{"formula": "orthorhombic SiC", "sg": "Cmmm", "xc": "GFN1-xTB (tight binding)", "volume [Å3/atom]": 15.3, "experiment": "SiC (R3m): volume = 10.36 Å³/atom (diffraction)"}
{"formula": "CsKSe", "sg": "F-43m", "xc": "PET-OMat-S+D3(BJ) (machine-learned potential)", "shear modulus (VRH average) [GPa]": 4.79, "E_Hill [GPa]": 12.96, "c11 [GPa]": 24.88, "c12 [GPa]": 9.63, "c44 [GPa]": 3.48, "ν (Hill average)": 0.353}
{"formula": "tetragonal LuZr2NbO8", "sg": "I-4", "xc": "GGA-PBEsol", "remark": "without LO-TO splitting", "maximum zone-center phonon frequency (no LO-TO splitting) [1/cm]": 771}
{"formula": "orthorhombic ZrNiSi", "sg": "Imma", "xc": "rev-vdW-DF2", "ΔHf [eV per atom]": -0.73}
{"formula": "tetragonal YTiPO", "sg": "P4/nmm", "case": "with the lattice vectors of YRuPO", "xc": "GGA-PBEsol", "ab-plane electron-phonon resistivity at room temperature [uOhm cm]": 25.54, "c-axis ρe-ph at room temperature [uOhm cm]": 731.6, "electron-phonon coupling constant λ": 0.454, "electron mean free path (EMFP) at room temperature [nm]": 5.711}
{"formula": "Cd2SnO4", "sg": "Pbam", "case": "+1.2% shear strain between [001] and [010]", "xc": "HSE06", "remark": "without LO-TO splitting", "maximum zone-center phonon frequency (no LO-TO splitting) [1/cm]": 624}
{"formula": "cubic CaScZnGa", "sg": "F-43m", "xc": "SCAN+rVV10", "calculated Eg [eV]": 0.00}
{"formula": "trigonal In6N5As", "sg": "P31m", "xc": "r²SCAN", "ΔHf [eV per atom]": -0.06}